Task: estimate the PET-OMat-S (machine-learned potential) result for LiFeHfSnO₆ in R3, No. 146 (remark: not the ground state).
Answer: mean atomic volume 11.6 Å³ per atom

Q: What does LDA give for CuO₂ (copper peroxide) in R3̄m, No. 166?
A: The mean atomic volume is 9.2 Å³ per atom.
In the lab, CuO2 (Fmmm) shows a volume of 18.93 Å³/atom (diffraction).

Q: What does HSE06+D3 give for C₇H₉NO₂Se in P1, No. 1 (-1.2% uniaxial deformation along [001])?
A: The mean atomic volume is 9.9 Å³ per atom.

Q: What does CHGNet 0.3.0 (machine-learned potential) give for LaNi₂Ge in Cmcm, No. 63?
A: The mean atomic volume is 18.0 Å³ per atom.

Q: What does r2SCAN give for AuNiO2 in C2/c?
A: The mean atomic volume is 11.6 Å³ per atom.

Task: estimate the MACE-MPA-0 (machine-learned potential) result for Ni7Zn3 in C2/m.
Answer: mean atomic volume 11.6 Å³ per atom

Q: What does r2SCAN give for K2Li4SbAs in Pmm2 (+2.25% biaxial strain in the (001) plane)?
A: The mean atomic volume is 26.1 Å³ per atom.

Task: estimate the HSE06 result for La₂AsTe in P6₃/mmc, No. 194.
Answer: mean atomic volume 31.9 Å³ per atom

Task: estimate the BEEF-vdW result for HfPt₈ in I4/mmm, No. 139.
Answer: mean atomic volume 16.2 Å³ per atom

Task: estimate the r2SCAN result for HfTiRh6 in P4/mmm (+2.4% biaxial strain in the (001) plane).
Answer: mean atomic volume 14.8 Å³ per atom

Task: estimate the PBEsol result for Ru2PtPdNi4 in Pmm2 (-1% biaxial strain in the (010) plane).
Answer: mean atomic volume 12.2 Å³ per atom

Task: estimate the PBEsol result for Pb₃SSe₂ in P3̄m1, No. 164.
Answer: mean atomic volume 27.4 Å³ per atom

Q: What does PBEsol give for LaAu₇O₁₂ in Im3̄, No. 204?
A: The mean atomic volume is 12.5 Å³ per atom.

Task: estimate the r2SCAN result for Ca₃Hf₂Se₇ in I4/mmm, No. 139.
Answer: mean atomic volume 27.4 Å³ per atom

Task: estimate the r2SCAN result for hexagonal close-packed aluminum.
Answer: mean atomic volume 16.0 Å³ per atom
Experimentally, Al (Fm-3m) has a volume of 16.60 Å³/atom (diffraction).

Q: What does PBEsol give for Co₄Cu₃ in I4/mmm, No. 139?
A: The mean atomic volume is 10.8 Å³ per atom.

Q: What does PBEsol give for CsCdZn₃As₃ in Pmm2, No. 25?
A: The mean atomic volume is 23.7 Å³ per atom.

Q: What does r2SCAN give for CuZnAlSe3 in Cm?
A: The mean atomic volume is 22.0 Å³ per atom.

Q: What does HSE12s give for Ga7P2N4Sb in R3m?
A: The mean atomic volume is 16.1 Å³ per atom.

Task: estimate the rVV10 result for C₃H₆N₈ in P1̄, No. 2 ((001)-plane biaxial strain: -1%).
Answer: mean atomic volume 8.3 Å³ per atom
In the lab, unstrained C3H6N8 (P-1) shows a volume of 8.57 Å³/atom (150 K, diffraction).

Task: estimate the PBEsol result for Ti5RuFe4 in P4/mmm (+2.4% uniaxial strain along [110]).
Answer: mean atomic volume 12.9 Å³ per atom

Task: estimate the PBEsol result for RuCo₃Ge₃Si in R3, No. 146.
Answer: mean atomic volume 12.3 Å³ per atom

Q: What does SevenNet-l3i5 (machine-learned potential) give for Au6Mn5 in Immm (at 4 GPa) (remark: doubtful: it relaxed to a cell whose proportions differ from the given one's by over 8%)?
A: The mean atomic volume is 17.1 Å³ per atom.

Task: estimate the SevenNet-l3i5 (machine-learned potential) result for Cs₂CdSnTeSe₃ in Cmm2, No. 35.
Answer: mean atomic volume 37.6 Å³ per atom

Q: What does SevenNet-0 (machine-learned potential) give for MgGa₂S₄ (magnesium thiogallate) in R3m, No. 160?
A: The mean atomic volume is 19.8 Å³ per atom.
Experimentally, MgGa2S4 (C2/c) has a volume of 20.81 Å³/atom (diffraction).

Task: estimate the MACE-MPA-0 (machine-learned potential) result for Hf5Bi4 in I4/m (-1.6% biaxial strain in the (001) plane).
Answer: mean atomic volume 25.7 Å³ per atom

Task: estimate the LDA result for Ti3SiGe in Cmcm.
Answer: mean atomic volume 15.7 Å³ per atom

Q: What does HSE06 give for Ta₆FeP₂ in P6̄2m, No. 189?
A: The mean atomic volume is 15.5 Å³ per atom.

Q: What does r2SCAN give for Pd₄Ni₄Pt in I4/mmm, No. 139?
A: The mean atomic volume is 13.2 Å³ per atom.

Q: What does r2SCAN give for Sc₅InN₆ in P4/mmm, No. 123?
A: The mean atomic volume is 11.7 Å³ per atom.

Task: estimate the MACE-MPA-0 (machine-learned potential) result for SrGeP2O8 in C2/m.
Answer: mean atomic volume 12.8 Å³ per atom
Measurements on SrGeP2O8 (C2/c) find a volume of 12.17 Å³/atom (293 K, diffraction).

Q: What does PBEsol give for In₂PbFeCl₆ in R3̄, No. 148?
A: The mean atomic volume is 27.0 Å³ per atom.